Simulation summary

Compound; Symmetry; Case; Method; Remark; Result; measured
Sn4AlAu3La2; P-4m2, No. 115; -; PET-OMAD-S (machine-learned potential); -; formation energy per atom -0.57 eV per atom; -
In2MgSe2Te2; C2, No. 5; -; PBEsol; doubtful; "average electronic part of the relative permittivity 8.301; directionally averaged long-wavelength refractive index 2.881"; -
KSbCl4; C2/m, No. 12; -; rev-vdW-DF2; without LO-TO splitting; highest-frequency Γ mode without LO–TO splitting 241 cm^-1; -
chalcopyrite AgGaS2; I-42d; +1.6% biaxial strain in the (110) plane, other dimensions held; vdW-DF; -; calculated energy gap 1.27 eV; unstrained AgGaS2 (chalcopyrite, I-42d): band gap = 2.75 eV
CuAg3Mo2Te8; F222; +1% biaxial strain in the (010) plane; GW (G0W0@r²SCAN); -; calculated Eg (direct) 0.953 eV; -
C15 Fe2Zr; Fd-3m, No. 227; -1.5% biaxial strain in the (001) plane; r²SCAN; -; total magnetic moment per atom 1.10 μ_B/atom; unstrained Fe2Zr (Fd-3m): saturation moment per atom = 1.047 μB (4.2 K, saturation magnetization)
RuLiO3; P21/c, No. 14; -; HSE06; doubtful: the k-points may have missed a band edge, or a crossing of bands; calculated energy gap 2.10 eV; -
Co2YB2; Fddd, No. 70; on the lattice of YIr2B2; r²SCAN; -; DOS near EF (about ±0.2 eV) 0.494 states/eV per atom; -
Pt2RuTiSi5; P3m1, No. 156; +1.5% uniaxial strain along [0001], other dimensions held; PBEsol; -; "DOS near EF (about ±0.2 eV) 0.365 states/eV per atom; E_strain 2.671 meV per atom; uniaxial tensile stress (negative in compression) 3.889 GPa"; -
27H-SiC; -; +1% uniaxial strain along [11-20]; PBEsol; -; "E_strain 1.469 meV per atom; uniaxial tensile stress (negative in compression) 4.524 GPa"; -
TaMo2TiSe8; P-6m2, No. 187; -; HSE06; -; DOS near EF (about ±0.4 eV) 0.199 states/eV per atom; -
MgMnO2; P21/m; +0.75% shear strain between [100] and [010]; r²SCAN; -; "highest spin moment of any atom 4.462 Bohr magnetons; E_strain 0.151 meV per atom; tangential stress 0.630 GPa"; -
CdBe4Se5; P3m1, No. 156; -; SevenNet-0 (machine-learned potential); -; volume per atom 19.6 A^3/atom; -
Sr2Cu2Cr2TeS5; Pm; on the lattice of Ba2Cu2Cr2TeS5; r²SCAN; -; Debye temperature from elastic wave velocities 286.8 K; -
AlFeCu2O4; P-3m1, No. 164; +1% biaxial strain in the (10-10) plane; PBEsol; -; "DOS near EF (about ±0.2 eV) 0.415 states/eV per atom; electron spin polarization in an energy window around EF -99.83 %; highest spin moment of any atom 0.999 Bohr magnetons; average in-plane stress (tensile positive) 3.822 GPa"; -
InAlGa4Sc2O12; C2, No. 5; +2% uniaxial strain along [100], other dimensions held; GLLB-SC; -; calculated Eg (direct) 5.252 eV; -
Sr2SH2; P-3m1, No. 164; -; HSE06; -; "lowest photon energy hν with α ≥ 10 μm⁻¹ 4.290 eV; optical reflectance for 589 nm light 10.93 %; n at 589 nm 1.988; optical extinction coefficient at a wavelength of 589 nm 0.000; n at 193 nm 2.412; optical extinction coefficient at a wavelength of 193 nm 0.905"; -
YInGaScN4; Pm, No. 6; -; HSE06; -; calculated Eg (direct) 2.936 eV; -
Ag4NpO5; I4/m; -; PBEsol; without LO-TO splitting; highest-frequency Γ mode without LO–TO splitting 598 cm^-1; -
C46H26Br6N8O12; P-1, No. 2; at 1.5 GPa; HSE06+D3(BJ); -; calculated Eg (direct) 2.275 eV; -
GaMg2Zr; I4/mmm, No. 139; -; r²SCAN; -; "density 4.242 g/cm3; mean NN distance 2.851 Å; cell length a 4.032 Å; c lattice constant 10.09 Å; mean bond length between the Mg site and its 12 nearest neighbours 3.103 Å"; -
ZrCu; Cm, No. 8; -4.5% uniaxial strain along [001], other dimensions held; r²SCAN; -; calculated energy gap 0.00 eV; -
NaCl-type NpP; -; -; PBEsol; -; "elastic stiffness constant C12 13.63 GPa; elastic stiffness constant C44 7.58 GPa; highest spin moment of any atom 3.134 Bohr magnetons; Poisson's ratio (Voigt–Reuss–Hill average) 0.346"; ordered moment = 1.8 μB (NaCl type, for Np, smaller of two moments in 3+3- structure)
FePSe; P21/c; +0.75% uniaxial strain along [001]; PBEsol; -; "E_strain 0.798 meV per atom; uniaxial tensile stress (negative in compression) 2.559 GPa"; -